Crystal & Space group & System & Method & Remark & Result & measured \\
\hline
α-Ge$_3$N$_4$ & - & oxygen atom occupying a nitrogen lattice site (O$_{\mathrm{N}}$) (site 4 of 4), 1-in-16 replacement & r2SCAN+rVV10 & - & calculated width of the largest electronic gap close to E$_F$ 2.079 eV; calculated highest occupied to lowest unoccupied eigenvalue gap 0.000 eV & - \\
NiO$_2$ & - & neutral nickel vacancy (V$_{\mathrm{Ni}}$) in a sheet, biaxial strain ε$_∥$ = -1.5%, cell size 36 atoms & HSE06 & doubtful & calculated width of the largest electronic gap close to E$_F$ 0.924 eV & - \\
Al$_6$ZnSiN$_8$ & Pm, No. 6 & neutral aluminum vacancy (V$_{\mathrm{Al}}$) (site 1 of 4), 32 atoms per supercell & r2SCAN & - & calculated width of the largest electronic gap close to E$_F$ 2.672 eV; calculated highest occupied to lowest unoccupied eigenvalue gap 0.437 eV & - \\
MoWSe$_3$Te & P3m1, No. 156 & - & PBEsol & - & calculated width of the largest electronic gap close to E$_F$ 0.725 eV; calculated highest occupied to lowest unoccupied eigenvalue gap 0.725 eV & - \\
MoW$_3$Se$_8$ & P$\bar{6}$m2, No. 187 & - & HSE06@PBE & - & calculated width of the largest electronic gap close to E$_F$ 1.244 eV; calculated highest occupied to lowest unoccupied eigenvalue gap 1.244 eV & - \\
Sn$_4$S$_7$Se & R3m, No. 160 & arsenic atom occupying a sulfur lattice site (As$_{\mathrm{S}}$) (site 2 of 3), As doping level: 7.14% & r2SCAN & - & calculated width of the largest electronic gap close to E$_F$ 0.468 eV; calculated highest occupied to lowest unoccupied eigenvalue gap 0.000 eV & - \\
2H-WS$_2$ & - & - & PBE0 & - & calculated width of the largest electronic gap close to E$_F$ 2.216 eV; calculated highest occupied to lowest unoccupied eigenvalue gap 2.216 eV & band gap 1.35 eV (2H, single crystal, 300 K, indirect, optical absorption) \\
SiGe3O8 & C2 & - & HSE06 & - & calculated width of the largest electronic gap close to E$_F$ 5.495 eV; calculated highest occupied to lowest unoccupied eigenvalue gap 5.495 eV & - \\
BP & P$\bar{6}$m2, No. 187 & neutral boron self-interstitial (B$_{\mathrm{i}}$), 36 atoms per supercell & PBE & - & calculated width of the largest electronic gap close to E$_F$ 0.244 eV; calculated highest occupied to lowest unoccupied eigenvalue gap 0.000 eV & undoped BP (adamantine, F-43m): band gap 2.0 eV (300 K) \\
NiMgO$_2$ & R$\bar{3}$m, No. 166 & neutral hydrogen interstitial defect (H$_{\mathrm{i}}$), 28 atoms per supercell & PBE0 & - & calculated width of the largest electronic gap close to E$_F$ 3.820 eV; calculated highest occupied to lowest unoccupied eigenvalue gap 3.820 eV; net spin magnetization integrated over the cell 13 Bohr magnetons; maximum spin magnetic moment on a single atom 1.699 Bohr magnetons & - \\
NaCl-type CaTe & - & - & HSE06@PBE & - & calculated width of the largest electronic gap close to E$_F$ 2.331 eV; calculated highest occupied to lowest unoccupied eigenvalue gap 2.331 eV & optical gap 4.1 eV \\
MgZnO2 & P3m1 & - & HSE06 & - & calculated width of the largest electronic gap close to E$_F$ 3.364 eV; calculated highest occupied to lowest unoccupied eigenvalue gap 3.364 eV & MgZnO2 (alloy, P63mc): band gap 4.5 eV (film) \\